| crystal | space group | system | functional | remark | result | expt. |
|---|---|---|---|---|---|---|
| L21 AlRh2Mn | - | - | LAK | - | volume 14.2 A^3/atom | - |
| LiSiNO | Pmmn | - | r²SCAN | doubtful | harmonic average of the effective mass of holes over crystal directions 0.699 m_e | - |
| C49 ZrSi2 | - | biaxially strained by -3% in the (001) plane | PET-OMat-S (machine-learned potential) | - | volume 16.2 A^3/atom | unstrained ZrSi2 (Cmcm): volume = 16.79 Å³/atom (diffraction) |
| SnZn2Te2Se2 | P2 | at 6 gigapascals | r²SCAN | - | a 5.678 Å; lattice parameter b 5.570 Å; lattice constant c 5.686 Å; mass per unit volume 6.121 g/cm3; mean nearest-neighbor separation 2.478 Å | - |
| CdN6 | C2 | -2.4% uniaxial strain along [100] | r²SCAN | - | first-shell N bond distance (max.) 1.202 Å; average transverse strain 0.353 % | - |
| Zn2Ag4CaSr5 | C2/m | - | PBEsol | - | volume 27.5 A^3/atom | - |
| Zn2Mg2La | C2/m | - | LDA | - | E_f -0.17 eV per atom | - |
| LuAu4 | I4/mmm | on the lattice of LaAu4 | HSE06 | - | electronic DOS in a window of about ±0.2 eV centered on the Fermi energy 0.384 states/eV per atom | - |
| Al3PO7 | R3m | - | r²SCAN | - | E_f -3.05 eV per atom | - |
| K3F2Cl | P-3m1 | - | MS1 | - | E_f -2.48 eV per atom | - |
| zinc-blende CdS | F-43m | - | AFQMC | - | cohesive energy (E_coh) 2.854 eV per atom | CdS (P63mc): cohesive energy = 131.6 kcal/mol, or 2.853 eV per atom |
| RhAl3 | Cmcm | - | HSE06 | - | E_f -0.65 eV per atom | - |
| MoTeS4 | P2/m | +3% biaxial strain in (100), no Poisson relaxation | optB88-vdW | - | net spin moment 0.33 Bohr magnetons per atom | - |
| LuPtGe3 | I4mm | - | r2SCAN-L | - | E_f -0.37 eV per atom | - |
| TiZrBr8 | P2 | - | rVV10 | - | wavenumber of the lowest-lying optical phonon at the Brillouin zone centre (negative if imaginary) 32.77 cm⁻¹ | - |
| Al2YSc3N6 | P-3m1 | - | r²SCAN | - | elastic modulus C13 93.32 GPa; elastic modulus C33 478.8 GPa; elastic modulus C44 139.8 GPa; polycrystalline Poisson's ratio ν (Hill average) 0.234; speed of sound (longitudinal, polycrystalline) 9.351 km s⁻¹; polycrystalline transverse sound velocity 5.513 km s⁻¹ | - |
| CaPbSeO6 | P312 | - | HISS+SOC | - | B_0 111 GPa | - |
| Ga4Mn | Im-3m | at 4 gigapascals | HSE06 | - | net spin moment 0.00 Bohr magnetons per atom | - |
| Mg5ZnO6 | P-6m2 | - | mBJ | - | strong optical absorption onset E_onset at 10 μm⁻¹ 6.537 eV; reflectivity at 589 nm 4.937 %; refractive index at 589 nm 1.571; optical extinction coefficient at a wavelength of 589 nm 0.000; refractive index at 193 nm 1.733; optical extinction coefficient at a wavelength of 193 nm 0.148 | - |
| SnKFI2 | P21/m | biaxially strained by +3% in the (001) plane | MS-PBEl | - | theoretical smallest direct gap 2.650 eV | - |
| TaC | Cmcm | - | PET-MAD-S 1.6 (machine-learned potential) | without LO-TO splitting | top zone-centre optical mode 620 cm⁻¹ | - |
| SnIn2Si3O11 | P1 | - | r2SCAN+D3(BJ) | - | volume 14.0 A^3/atom | - |
| NbTiP2 | R3m | - | PBEsol | - | resistivity ρ at 300 K 32.1 μΩ cm | - |
| Mo2WO8 | P-3m1 | biaxially strained by +1.5% in the (0001) plane | r²SCAN | - | electronic DOS in a window of about ±0.4 eV centered on the Fermi energy 0.286 states/eV per atom | - |